Simulation summary

* YbNiH3 in Pm-3m: r2SCAN plasma energy in r2SCAN 4.01 eV, phonon-limited resistivity at 77 K by Ziman's formula in r2SCAN 0.49 μΩ cm, rise of the phonon-limited resistivity with temperature at 300 K in r2SCAN 0.67 % per K, Drude lifetime of the electrons at 300 K in r2SCAN 56.6 fs, ratio of the highest to the lowest resistivity by direction in r2SCAN 1, phonon-limited resistivity at 300 K along the best direction in r2SCAN 5.38 μΩ cm
* cubic zirconium nitride: r2SCAN plasma energy in r2SCAN 8.90 eV, resistivity at 300 K of a square wire 8 nm wide in r2SCAN 20.8 μΩ cm, phonon-limited resistivity at 77 K by Ziman's formula 1.39 μΩ cm, rise of the phonon-limited resistivity with temperature at 300 K in r2SCAN 0.42 % per K, Drude lifetime of the electrons at 300 K in r2SCAN 4.3 fs, ratio of the highest to the lowest resistivity by direction in r2SCAN 1; vs experiment: ZrN (Fm-3m): plasma energy = 7.66 eV (film, 295 K, Drude-Lorentz fit to published optical spectra)
* yttrium ruthenium gallium boride YRu₂Ga₂B in P4/mmm, No. 123: r2SCAN plasma energy in r2SCAN 3.36 eV, resistivity at 300 K of a square wire 8 nm wide in r2SCAN 46.0 μΩ cm, phonon-limited resistivity at 77 K by Ziman's formula in r2SCAN 4.02 μΩ cm, rise of the phonon-limited resistivity with temperature at 300 K in r2SCAN 0.366 % per K, Drude lifetime of the electrons at 300 K in r2SCAN 17.1 fs, ratio of the highest to the lowest resistivity by direction 1.00
* HfSiTe in P4/nmm: r2SCAN plasma energy in r2SCAN 3.70 eV, resistivity at 300 K of a square wire 8 nm wide in r2SCAN 30.1 μΩ cm, phonon-limited resistivity at 77 K by Ziman's formula in r2SCAN 1.82 μΩ cm, rise of the phonon-limited resistivity with temperature at 300 K in r2SCAN 0.40 % per K, Drude lifetime of the electrons at 300 K in r2SCAN 22.4 fs, ratio of the highest to the lowest resistivity by direction in r2SCAN 18.36
* tungsten cobalt phosphide WCoP₂ in P6₃/mmc, No. 194: r2SCAN plasma energy in r2SCAN 4.47 eV, resistivity at 300 K of a square wire 8 nm wide in r2SCAN 27.4 μΩ cm, phonon-limited resistivity at 77 K by Ziman's formula in r2SCAN 3.25 μΩ cm, rise of the phonon-limited resistivity with temperature at 300 K in r2SCAN 0.39 % per K, Drude lifetime of the electrons at 300 K in r2SCAN 9.3 fs, ratio of the highest to the lowest resistivity by direction in r2SCAN 1.63
* SrPd2Al3 in P6/mmm: r2SCAN plasma energy in r2SCAN 5.48 eV, resistivity at 300 K of a square wire 8 nm wide in r2SCAN 25.3 μΩ cm, phonon-limited resistivity at 77 K by Ziman's formula in r2SCAN 3.16 μΩ cm, rise of the phonon-limited resistivity with temperature at 300 K 0.363 % per K, Drude lifetime of the electrons at 300 K in r2SCAN 8.4 fs, ratio of the highest to the lowest resistivity by direction in r2SCAN 1.53
* calcium gallium nitride CaGaN in P4/nmm, No. 129: r2SCAN plasma energy in r2SCAN 4.22 eV, resistivity at 300 K of a square wire 8 nm wide in r2SCAN 21.4 μΩ cm, phonon-limited resistivity at 77 K by Ziman's formula in r2SCAN 2.32 μΩ cm, rise of the phonon-limited resistivity with temperature at 300 K in r2SCAN 0.38 % per K, Drude lifetime of the electrons at 300 K 19.4 fs, ratio of the highest to the lowest resistivity by direction in r2SCAN 8.97
* intermetallic LuAu₂ in I4/mmm, No. 139: r2SCAN plasma energy in r2SCAN 5.24 eV, resistivity at 300 K of a square wire 8 nm wide in r2SCAN 22.0 μΩ cm, phonon-limited resistivity at 77 K by Ziman's formula in r2SCAN 1.76 μΩ cm, rise of the phonon-limited resistivity with temperature at 300 K in r2SCAN 0.34 % per K, Drude lifetime of the electrons at 300 K in r2SCAN 21.5 fs, ratio of the highest to the lowest resistivity by direction 1.25
* palladium beryllium hydride Pd₃BeH in P4/mmm, No. 123: r2SCAN plasma energy in r2SCAN 5.96 eV, resistivity at 300 K of a square wire 8 nm wide in r2SCAN 28.3 μΩ cm, phonon-limited resistivity at 77 K by Ziman's formula 1.88 μΩ cm, rise of the phonon-limited resistivity with temperature at 300 K in r2SCAN 0.41 % per K, Drude lifetime of the electrons at 300 K in r2SCAN 8.2 fs, ratio of the highest to the lowest resistivity by direction in r2SCAN 2.46
* ThSnPo in I4/mmm, No. 139: r2SCAN plasma energy in r2SCAN 2.80 eV, resistivity at 300 K of a square wire 8 nm wide in r2SCAN 69.9 μΩ cm, phonon-limited resistivity at 77 K by Ziman's formula in r2SCAN 5.75 μΩ cm, rise of the phonon-limited resistivity with temperature at 300 K in r2SCAN 0.35 % per K, Drude lifetime of the electrons at 300 K in r2SCAN 21.8 fs, ratio of the highest to the lowest resistivity by direction 5.35
* NiAs-type PtBi in P63/mmc: r2SCAN plasma energy in r2SCAN 7.21 eV, resistivity at 300 K of a square wire 8 nm wide in r2SCAN 22.0 μΩ cm, phonon-limited resistivity at 77 K by Ziman's formula in r2SCAN 2.60 μΩ cm, rise of the phonon-limited resistivity with temperature at 300 K in r2SCAN 0.34 % per K, Drude lifetime of the electrons at 300 K in r2SCAN 8.1 fs, ratio of the highest to the lowest resistivity by direction in r2SCAN 1.48
* ruthenium antimonide RuSb in Pnma, No. 62: r2SCAN plasma energy in r2SCAN 3.84 eV, resistivity at 300 K of a square wire 8 nm wide in r2SCAN 39.7 μΩ cm, phonon-limited resistivity at 77 K by Ziman's formula in r2SCAN 10.32 μΩ cm, rise of the phonon-limited resistivity with temperature at 300 K in r2SCAN 0.349 % per K, Drude lifetime of the electrons at 300 K in r2SCAN 6.3 fs, ratio of the highest to the lowest resistivity by direction 2.87
* scandium mercury hydride Sc₂HgH₂ in I4/mmm, No. 139: r2SCAN plasma energy in r2SCAN 3.84 eV, resistivity at 300 K of a square wire 8 nm wide in r2SCAN 32.9 μΩ cm, phonon-limited resistivity at 77 K by Ziman's formula in r2SCAN 6.65 μΩ cm, rise of the phonon-limited resistivity with temperature at 300 K 0.355 % per K, Drude lifetime of the electrons at 300 K in r2SCAN 10.2 fs, ratio of the highest to the lowest resistivity by direction in r2SCAN 2.47
* scandium thallium nitride Sc₂TlN in P6₃/mmc, No. 194: r2SCAN plasma energy in r2SCAN 4.34 eV, resistivity at 300 K of a square wire 8 nm wide in r2SCAN 24.3 μΩ cm, phonon-limited resistivity at 77 K by Ziman's formula 2.87 μΩ cm, rise of the phonon-limited resistivity with temperature at 300 K in r2SCAN 0.40 % per K, Drude lifetime of the electrons at 300 K in r2SCAN 12.0 fs, ratio of the highest to the lowest resistivity by direction in r2SCAN 6.08
* D022 hafnium trialuminide: r2SCAN plasma energy in r2SCAN 5.01 eV, resistivity at 300 K of a square wire 8 nm wide in r2SCAN 27.4 μΩ cm, phonon-limited resistivity at 77 K by Ziman's formula 1.05 μΩ cm, rise of the phonon-limited resistivity with temperature at 300 K in r2SCAN 0.393 % per K, Drude lifetime of the electrons at 300 K in r2SCAN 20.6 fs, ratio of the highest to the lowest resistivity by direction in r2SCAN 1.09
* barium platinum carbide BaPtC₃ in R3̄m, No. 166: r2SCAN plasma energy in r2SCAN 4.14 eV, resistivity at 300 K of a square wire 8 nm wide in r2SCAN 16.2 μΩ cm, phonon-limited resistivity at 77 K by Ziman's formula in r2SCAN 0.94 μΩ cm, rise of the phonon-limited resistivity with temperature at 300 K in r2SCAN 0.526 % per K, Drude lifetime of the electrons at 300 K in r2SCAN 44.7 fs, ratio of the highest to the lowest resistivity by direction in r2SCAN 23.77